First-principles data

WTeMoO9 in Amm2 by HSE06@PBE => calculated E_g 2.7 eV
wurtzite AlAs in P63mc, (11-20) surface, 6.0 Å film by DFT (PBEsol) => calculated E_g 0.9 eV [experiment: bulk AlAs (F-43m): band gap 2.2 eV (0 K)]
Ga3PAs2 in Imm2 by PBE0@PBE => calculated E_g 2.0 eV
Ga3Sb2As in Cm by PBEsol0 => calculated E_g 1.2 eV
tetragonal SiS2 in I-42d, no. 122 by GW (G0W0 from PBE) => calculated E_g 4.6 eV
ordered InSe0.5S0.5 in Cm, no. 8 by PBE+D3(BJ) => calculated E_g 0.5 eV
Ni3In2Bi2 in C2/m, no. 12, (001)-oriented surface, 5.1 Å thick film by DFT (PBE) => calculated E_g 0.0 eV
ordered InTe0.5S0.5, freestanding sheet by HSE06@PBE => calculated E_g 2.5 eV
MoSe2 in P21/m by DFT-LDA => calculated E_g 0.0 eV [experiment: MoSe2 (2H, P63/mmc): band gap 1.1 eV (indirect)]
ordered MgS0.75Te0.25 in P3m1, no. 156 by rSCAN => calculated E_g 1.9 eV
CuAl4, (001) surface slab, ~12 Å thick ({311} of the parent cubic lattice), outermost Al replaced by Sn by PBE+D3(BJ) => calculated E_g 0.0 eV
LaScO3 in P21/m by r2SCAN meta-GGA => calculated E_g 4.3 eV [experiment: LaScO3 (Pnma): band gap 6.0 eV (onset of optical conductivity)]